PBEsol predicts that hexagonal LaKO₂ (lanthanum potassium oxide) in P6₃/mmc, no. 194 (at 0.5 GPa) has an a-axis lattice constant of 3.736 Å, a unit cell dimension c of 14.27 Å, a density ρ of 4.043 g/cm3, a mean nearest-neighbour distance of 2.436 Å, a shortest La–neighbor distance in the first coordination shell of 2.434 Å and a d_max from La to its first coordination shell of 2.434 Å. As measured, LaKO2 (α-NaFeO2 type, R-3m) at ambient pressure has a density of 4.72 g/cm³ (X-ray density).
PBE predicts that Ga2Ni2Sn in P4/mbm has an atomic volume of 15.3 A^3/atom.
r2SCAN predicts that rhombohedral SnGe₅N₈ in R3̄m, no. 166 (biaxial ε∥ = -1.6%, (112̄0) plane) has a strain perpendicular to the (112̄0) plane of 0.798 %.
PBE gives tetrataenite (NiFe) (biaxially strained by +1% in the (001) plane, cell otherwise fixed) a lowest zone-center optical phonon frequency (negative if imaginary) of 195.9 cm^-1.
HSE06@PBE predicts that anhydrite (CaSO4) in Cmcm (+1.6% uniaxial strain along [100]) has a calculated band gap of 8.08 eV.
r2SCAN predicts that orthorhombic TaNb₂N₃ (tantalum niobium nitride) in Pmn2₁, no. 31 (biaxial ε∥ = +1.6%, (001) plane) has a d_max from Nb to its first coordination shell of 2.262 Å and a strain perpendicular to the (001) plane of -0.856 %.
SevenNet-0 (machine-learned potential) predicts that Si2SnGe in P31m (-3% biaxial strain in the (0001) plane, other dimensions held) has a strain energy Es of 19.55 meV/atom and an average in-plane stress (σxx + σyy)/2 (tensile > 0) of -4.599 GPa.
HSE06 predicts that 1T-hafnium diselenide has a calculated lowest direct band-gap energy E_dir of 2.153 eV. As measured, it has a smallest direct gap of 2.02 eV (1T, reflectivity).
HSEsol predicts that Sc2O2S in P63/mmc (+1.5% uniaxial strain along [1-100]) has a calculated band gap of 3.15 eV.
r2SCAN predicts that tetragonal NaLaZr₂O₆ (sodium lanthanum zirconium oxide) in P4/mmm, no. 123 (at the lattice parameters of NaLaTi₂O₆) has an effective mass of electrons of 0.54 mₑ.
PBE gives trigonal In₂AlNAs₂ in P3m1, no. 156 (at 4.5 GPa) an a-axis lattice constant of 3.835 Å, a unit cell dimension c of 9.985 Å, a density ρ of 5.489 g/cm3, a mean nearest-neighbour distance of 2.345 Å and a mean distance d_avg of the 4 nearest atoms from the Al site of 2.291 Å.
PET-OMat-S (machine-learned potential) gives tetragonal TiCoCuAl intermetallic in P4mm, no. 99 a lowest zone-center optical phonon frequency (negative if imaginary) of 142.6 cm^-1.
HSE06@PBE gives trigonal W₂SSe₃ in P3m1, no. 156 a calculated band gap of 1.22 eV.
PET-MAD-S 1.6 (machine-learned potential) gives tetragonal TaCu intermetallic in P4/nmm, no. 129 an atomic volume of 15.0 A^3/atom.
revTPSS predicts that L11 PtCo in R-3m (remark: not the ground state) has a net magnetic moment μ of 0.00 μB per atom. Experimentally, PtCo (L1_0, P4/mmm) has a saturation moment per atom of 0.95 μB (sample only partially ordered, neutron diffraction).
CHGNet 0.3.0 (machine-learned potential) gives Pb2ZrTiO6 in P4mm an atomic volume of 14.6 A^3/atom.
PBEsol predicts that HfW2ZrO8 in P2/m (remark: without LO-TO splitting) has a highest-frequency Γ mode without LO–TO splitting of 734 cm^-1.
r2SCAN gives cristobalite-type boron phosphate in I4̄, no. 82 (under uniaxial strain of +0.5% in the [100] direction) (remark: doubtful) a hole effective mass mh* harmonically averaged over directions of 3.653 mₑ.
r2SCAN predicts that orthorhombic potassium iodide in Cmcm, no. 63 has a density ρ of 3.276 g/cm3, a mean nearest-neighbour distance of 3.520 Å, an a-axis lattice constant of 4.524 Å, a b of 13.45 Å, a unit cell dimension c of 5.533 Å and a mean distance d_avg of the 9 nearest atoms from the K site of 3.777 Å. When KI (cubic, Fm-3m) is measured, the density is 3.13 g/cm³ (specific gravity).
HSE06 gives MgCdZn2O4 in Pm a calculated band gap of 2.41 eV.
MACE-MPA-0 (machine-learned potential) gives Pt4Na7Sb in R3 a single-crystal elastic constant C11 of 25.80 GPa, a single-crystal elastic constant C12 of 18.63 GPa, a single-crystal elastic constant C13 of 16.59 GPa, a single-crystal elastic constant C33 of 43.09 GPa and a single-crystal elastic constant C44 of 1.22 GPa.
PBE predicts that orthorhombic Cu₆ZnBi intermetallic in Pmm2, no. 25 has a calculated band gap of 0.00 eV.
r2SCAN+D4 gives cubic aluminum in Fm3̄m, no. 225 a compression modulus of 96 GPa. Experimentally, it has a bulk modulus of 75 GPa (293 K).
rigid-ion Morse (force field) gives trigonal MgCo₇O₈ (magnesium cobalt oxide) in P3m1, no. 156 (under uniaxial strain of +0.75% in the [0001] direction) (remark: not the ground state) an atomic volume of 12.0 A^3/atom.
MACE-MPA-0 (machine-learned potential) gives tetragonal K₃NbO₈ (potassium niobium oxide) in I4̄2m, no. 121 (biaxial ε∥ = +2.4%, (100) plane) an atomic volume of 16.8 A^3/atom.
LDA gives trigonal InVTe₃ (indium vanadium telluride) in P3m1, no. 156 (biaxial ε∥ = +2%, (0001) plane) a mean density of states in a window of roughly ±0.2 eV centred on EF of 0.684 states/eV per atom, a spin polarization near the Fermi level of 94.45 % and a largest on-site spin moment of 1.967 Bohr magnetons.
r2SCAN gives monoclinic PdNi₇ intermetallic in C2/m, no. 12 a mean density of states in a window of roughly ±0.2 eV centred on EF of 1.208 states/eV per atom, a spin polarization near the Fermi level of -77.38 % and a largest on-site spin moment of 0.841 Bohr magnetons.
PBEsol predicts that hexagonal LiAlPI in P6₃mc, no. 186 (biaxial ε∥ = +1%, (0001) plane) has an a-axis lattice constant of 4.293 Å, a unit cell dimension c of 13.13 Å, a density ρ of 3.039 g/cm3, a mean nearest-neighbour distance of 2.431 Å, a shortest Li–neighbor distance in the first coordination shell of 2.483 Å and a d_max from Li to its first coordination shell of 2.483 Å.
r2SCAN predicts that monoclinic PtNiGeSi in P2₁/m, no. 11 (under uniaxial strain of +1.5% in the [010] direction) has an a-axis lattice constant of 5.293 Å, a b of 3.597 Å, a unit cell dimension c of 6.015 Å, a density ρ of 10.28 g/cm3, a mean nearest-neighbour distance of 2.368 Å and a shortest Pt–neighbor distance in the first coordination shell of 2.413 Å.
PBE predicts that WMo2N3 in P-6m2 has a mean density of states in a window of roughly ±0.4 eV centred on EF of 0.469 states/eV per atom.
LAK predicts that PbSnS2 in Pmm2 (remark: doubtful: the cell may not be fully relaxed) has an atomic volume of 27.8 A^3/atom.
r2SCAN+D3(BJ) predicts that tetragonal KLiTe (potassium lithium telluride) in P4/nmm, no. 129 (biaxial ε∥ = +1.5%, (001) plane) has an atomic volume of 29.7 A^3/atom. Experimentally, unstrained KLiTe (P4/nmm) has a volume of 30.12 Å³/atom (diffraction).